When AgPSe3 in C2/m is calculated with r2SCAN and r2SCAN+rVV10, the electronic contribution to the dielectric constant is 10.2, the ionic contribution to the dielectric constant is 3.06, the refr. index is 3.20, the Δn is 0.535, the normal-incidence reflectance below the band gap is 0.274 and the electronic polarisability is 21.1 Å³ per formula unit.
We ran r²SCAN on ZnGaAlSe4 in I-4 and found that its rms displacement of Se along c at 298 K is 0.096 Å and its rms vibrational amplitude of selenium in a direction perpendicular to c at 298 K is 0.098 Å.
We ran r²SCAN on Ca2MgP2 in Cmc21 and found that its peak electromechanical coupling k² of the shear thickness mode is 3.3 %, its maximum effective transverse piezoelectric coefficient e_31,f is 0.51 C m⁻² and its highest figure of merit for piezoelectric energy harvesting is 2.0 GPa.
When Cs2AgCl3 in Pnma is calculated with r2SCAN+rVV10, the root-mean-square displacement of Cs along one axis at 298 K is 0.165 Å, the root-mean-square displacement of Ag along one axis at 298 K is 0.186 Å and the root-mean-square displacement of Cl along one axis at 298 K is 0.170 Å.
When Ca5FeSi6O18 in P-1 (calculated at 600 K) is calculated with r2SCAN+U, the lattice thermal conductivity κ_L in the a direction is 2.9 W/(m K), the phonon thermal conductivity along b is 1.8 W/(m K) and the lattice thermal conductivity along [001] is 2.0 W/(m K).
We ran r2SCAN+rVV10 and r2SCAN on K3AsS3 in P213 and found that its position of the strongest Raman peak is 360 cm-1, its area percentage of the strongest Raman peak is 31, its differential Raman cross section per unit volume of the strongest line is 310 ×10⁻⁹ per cm per sr, its Raman efficiency (total) is 1000 ×10⁻⁹ per cm per sr and its orientationally averaged clamped-ion permittivity is 3.48.
We ran r2SCAN+rVV10 on MnGeSe3 in P21/m (calculated at 300 K) and found that its force from third-order IFCs as % of that from second-order IFCs at classical thermal displacements is 22, its percentage contribution of four-phonon processes to the scattering of heat-carrying phonons is 10 and its percentage of lattice thermal conductivity from wave-like tunnelling is 6.
When hole carriers in SrCa4Te5 in I4/mmm is calculated with r2SCAN+SOC, the Seebeck coefficient at 600 K and a carrier concentration of 1e+18 cm⁻³ is 541 uV/K, the Seebeck coefficient at 600 K and a carrier concentration of 1e+19 cm⁻³ is 344 uV/K, the Seebeck coefficient at 600 K and a carrier concentration of 1e+20 cm⁻³ is 160 uV/K and the Seebeck coefficient at 600 K and a carrier concentration of 1e+21 cm⁻³ is 49 uV/K.
When Bi2CuF12 in P-1 is calculated with r2SCAN+rVV10, the root-mean-square displacement of Bi along one axis at 0 K is 0.034 Å, the root-mean-square displacement of Cu along one axis at 0 K is 0.043 Å and the root-mean-square displacement of F along one axis at 0 K is 0.068 Å.
We ran r²SCAN on MgTi2O5 in P21 (remark: without LO-TO splitting) and found that its highest phonon wavenumber at q = 0 (without LO–TO splitting) is 834 cm-1. In experiments on MgTi2O5 (Cmcm), the highest zone-centre phonon is 784 cm⁻¹ (at room temperature, by Raman spectroscopy, on a powder).
We ran HSE on Na2ZnS2 in Ibam and found that its electronic contribution to the dielectric constant is 3.87, its refr. index is 1.97, its Δn is 0.149, its normal-incidence reflectance below the band gap is 0.106 and its electronic polarisability is 12.2 Å³ per formula unit.
When electrons in Lu2Zr2O7 in C2/m is calculated with r2SCAN+SOC, the Seebeck coefficient at 600 K and a carrier concentration of 1e+18 cm⁻³ is -496 uV/K, the Seebeck coefficient at 600 K and a carrier concentration of 1e+19 cm⁻³ is -300 uV/K and the Seebeck coefficient at 600 K and a carrier concentration of 1e+20 cm⁻³ is -126 uV/K.
We ran r2SCAN+rVV10 and r2SCAN on CIPS (CuInP2S6) in Cc and found that its elastic constant C44 is 8.9 GPa, its elastic constant C55 is 8.4 GPa, its elastic constant C66 is 40.9 GPa, its elastic constant C15 is -1.0 GPa, its elastic constant C25 is 1.6 GPa and its elastic constant C35 is -1.1 GPa.
When Cs2RbV3F12 in P-1 (calculated at 300 K) is calculated with r2SCAN+U, the lattice thermal conductivity κ_L in the a direction is 0.64 W/(m K), the phonon thermal conductivity along b is 0.97 W/(m K) and the lattice thermal conductivity along [001] is 0.97 W/(m K).
We ran r²SCAN on Ca4SbPO in I4mm and found that its max. phonon frequency is 462 cm-1, its highest LO phonon frequency at Γ is 436 cm-1, its ⟨ω_ph⟩ is 196 cm-1, its Debye temperature from the first moment of the phonon density of states is 376 K, its largest gap in the vibrational density of states (VDOS) is 8 cm-1 and its zero-point vibrational energy (ZPVE) is 36.4 meV/atom.
When SrGe2P2 in R-3m is calculated with r2SCAN+rVV10, the vibrational Helmholtz free energy at 50 K is 32 meV/atom, the vibrational Helmholtz free energy at 100 K is 29 meV/atom, the vibrational Helmholtz free energy at 200 K is 11 meV/atom, the vibrational Helmholtz free energy at 298 K is -18 meV/atom, the vibrational Helmholtz free energy at 600 K is -149 meV/atom and the vibrational Helmholtz free energy at 1000 K is -382 meV/atom.